Simulation summary

- MgHgS2 (R3m), -3.6% biaxial strain in the (0001) plane: GW (G0W0 from PBEsol) calculated minimum direct band gap 1.543 eV
- bismuth tantalum oxide (Bi3TaO7) (P-1): SevenNet-0+D3(BJ) (machine-learned potential) (remark: without LO-TO splitting) highest phonon wavenumber at q = 0 (without LO–TO splitting) 803 cm^-1
- NbVSe2Te2 (P-6m2), under 3 GPa: PW91 net magnetic moment μ 0.12 μ_B/atom
- Zn2SnSiO6 (R3), +2% equibiaxial strain in (11-20): r²SCAN average volume per atom 10.1 Å^3/atom
- zinc tin selenide (ZnSnSe2) (Pm): GGA-PBE average volume per atom 27.6 Å^3/atom
- silver palladium nickel silicide (AgPdNi2Si4) (Pm): BLYP electronic DOS in a window of about ±0.2 eV centered on the Fermi energy 0.376 states/eV per atom
- sodium gallium telluride (NaGaTe2) (I4/mcm): GGA-PBEsol unit-cell edge length a 8.084 angstrom, unit-cell parameter c 6.745 angstrom, ρ 5.242 g/cm^3, mean nearest-neighbor separation 2.832 angstrom; vs observed: a = 8.22 Å
- Ag2H2OS (Pm): GGA-PBEsol formation energy per atom -0.27 eV/atom